NiZr2AsP (space group P6_3/mmc, hexagonal) / DFT-HSE06 / electronic DOS in a window of about ±0.2 eV centered on the Fermi energy 0.141 states/eV per atom
NaBiHf2O6 (space group R3), neutral H interstitial, 40-atom cell, from the pure elements / r2SCAN+rVV10 / defect formation enthalpy ΔHf 1.49 eV
(11-20) In2AuNiPd surface (space group P3m1, trigonal), t_film = 4.3 Å / r2SCAN+rVV10 (remark: doubtful) / electronic DOS in a window of about ±0.2 eV centered on the Fermi energy 0.581 states/eV per atom
InGa2Al3P6 (space group R3) / PET-OMAD-S+D3(BJ) (machine-learned potential) / atomic volume 20.5 Å3/atom
YHfNi (space group P4/nmm), (101) surface, 14.6 Å film / DFT-PBEsol / specific surface energy 1.72 J/m2
Ti2AgAl5 (space group P4/mmm), Hg substituting for Al (next to 8 Al and 4 Ti), 1 in 20 / HSE03 / electronic DOS in a window of about ±0.4 eV centered on the Fermi energy 0.333 states/eV per atom
PtBa2LiO6 (space group Fm-3m, cubic), neutral Ba vacancy, cell size N_atoms = 40 / DFT-r2SCAN / electronic DOS in a window of about ±0.4 eV centered on the Fermi energy 0.758 states/eV per atom
SrAlSiN3 (space group P21), neutral Si vacancy, 48-atom cell / DFT-HSE06 / calculated largest energy gap near the Fermi level 2.140 eV / calculated highest occupied to lowest unoccupied eigenvalue gap 0.675 eV / total spin moment ms of the cell 4 μ_B / highest spin moment of any atom 0.554 μ_B
Cu2ZnGeTe4 (space group I-4), Br substituting for Te, 1 in 16 / DFT-HSE06 (remark: doubtful: it includes the strain energy of another functional's geometry) / substitution energy E_sub 0.52 eV
(0 0 1) ZnIr6Ti5 surface (space group Immm, orthorhombic), t_film = 12.3 Å / PET-OMat-S (machine-learned potential) / specific surface energy 2.32 J/m2
Sm2Ti2O5S2 (space group I4/mmm), (101) surface, 3.7 Å film / DFT-r2SCAN / conduction band minimum below the vacuum level 5.16 eV
Rh5Y4Mg (space group P4/mmm, tetragonal), neutral Rh vacancy (site 1 of 3), cell size N_atoms = 40 / MS-PBEl / electronic DOS in a window of about ±0.4 eV centered on the Fermi energy 0.449 states/eV per atom
(1 0 0) GaIn4P4As surface (space group I-4m2, tetragonal), t_film = 6.2 Å / vdW-DF2 (remark: doubtful: it includes the strain energy of another functional's geometry) / specific surface energy 0.60 J/m2
Rh7Ni2 (space group P-31m) / DFT-r2SCAN / lattice parameter a 4.601 Å / lattice constant c 6.484 Å
(10-10) GaRhZr surface (space group P-62m, hexagonal), t_film = 6.2 Å / vdW-DF2 (remark: doubtful: it includes the strain energy of another functional's geometry) / specific surface energy 1.54 J/m2
NiCaSb2 (space group P4/nmm, tetragonal), neutral Sb vacancy (4-fold site), supercell size: 32 atoms, reference: pure elements / MACE-MPA-0 (machine-learned potential) / defect formation enthalpy ΔHf 2.04 eV
GaMnGe (space group P4/nmm, tetragonal) / DFT-r2SCAN / lattice parameter a 4.014 Å / lattice constant c 5.896 Å; vs experiment: a = 3.966, c = 5.885 Å
Pt9RuMg2 (space group P4/mmm, tetragonal), Ir on the Pt site (site 3 of 4), 1 out of 18 / r2SCAN+SOC / substitution energy E_sub 0.68 eV
(0 1 0) gadolinium monosilicide surface (space group Pnma, orthorhombic), t_film = 3.8 Å / DFT-PBEsol / specific surface energy 1.32 J/m2
PtSSe (space group P-3m1, trigonal) / DFT (LDA) / electronic DOS in a window of about ±0.2 eV centered on the Fermi energy 0.101 states/eV per atom
Mn4TiTe4 (space group I4/m, tetragonal) / DFT-PBEsol (remark: doubtful) / mass density 7.461 g/cm^3 / average nearest-neighbour interatomic distance 2.681 Å / lattice parameter a 9.656 Å / lattice constant c 3.714 Å / average bond length from Ti to its 7 closest atoms 2.667 Å / average bond length from Mn to its 7 closest atoms 2.692 Å
ScInAl4N6 (space group Cm) / DFT (LDA) (remark: doubtful: it includes the strain energy of another functional's geometry) / ΔE_mix vs. Cm ScAl2N3 and Cm InAl2N3 1.990 meV/atom
(11-20) ScYSe2 surface (space group R3m, rhombohedral), t_film = 7.6 Å / BEEF-vdW / work function Φ 3.45 eV
Mg2BiN (space group R-3m), neutral Bi interstitial, 28-atom cell, from the pure elements / DFT-r2SCAN / defect formation enthalpy ΔHf 5.71 eV